DFT results

Calculations on cubic Mg₃HgTe₄ (P4̄3m) with r2SCAN with spin–orbit coupling yield a r2SCAN gap with SOC of 1.35 eV.

Calculations on monoclinic Ba₃P₁₄ (P2₁/c) with r2SCAN with spin–orbit coupling yield a r2SCAN gap with SOC of 2.00 eV.

With r2SCAN with spin–orbit coupling, we obtain for C18H14N2O2S2 (P21/c) a r2SCAN gap with SOC of 2.12 eV. As measured, it has an optical gap of 2.46 eV (diffuse reflectance).

Calculations on cubic Sr₄HfP₄ (P4̄3n) with r2SCAN with spin–orbit coupling yield a r2SCAN gap with SOC of 1.87 eV.

Calculations on triclinic Ca₅Sn₃S₁₁ (P1̄) with r2SCAN with spin–orbit coupling yield a r2SCAN gap with SOC of 2.44 eV.

With r2SCAN with spin–orbit coupling, we obtain for trigonal RbAl(SeO₄)₂ (P3̄) a r2SCAN gap with SOC of 4.54 eV.

Calculations on monoclinic C₅H₄Br₂S₄ (P2₁/c) with r2SCAN with spin–orbit coupling yield a r2SCAN gap with SOC of 2.43 eV.

Calculations on triclinic Ag₂Se₂O₇ (P1̄) with r2SCAN with spin–orbit coupling yield a r2SCAN gap with SOC of 1.23 eV.